Simulation summary

| compound | space group | system | method | theoretical bandgap [eV] | measured |
|---|---|---|---|---|---|
| LiI | Fm-3m | (110) surface, 8.4 Å film | HSE06@PBE | 4.61 | bulk LiI (rock salt, Fm-3m): band gap 6.1 eV (mostly low-temperature values) |
| Zn₅SSe₃Te(010) | Imm2 | film thickness 6.0 Å | DFT-PBE | 1.78 | - |
| Sn₃S₂O₄ | - | atomically thin sheet | HSE03 | 3.78 | - |
| vacancy-ordered double perovskite rubidium hexachlorozirconate | Fm3̄m | - | DFT (LDA) | 3.44 | - |
| Ti₆CN₅ | C2/m | - | DFT-r2SCAN | 0.00 | - |
| WSSe | Cm | - | GFN1-xTB (tight binding) | 1.51 | WSSe (P3m1): optical gap 1.9 eV (film, 1 layer, 0 K, photoluminescence) |
| L12 Co₃Ta(111) | Pm3̄m | film thickness 10.4 Å | DFT-PBEsol | 0.00 | - |
| AlMo₂WN₄(010) | Cm | film thickness 4.6 Å | DFT-r2SCAN | 0.00 | - |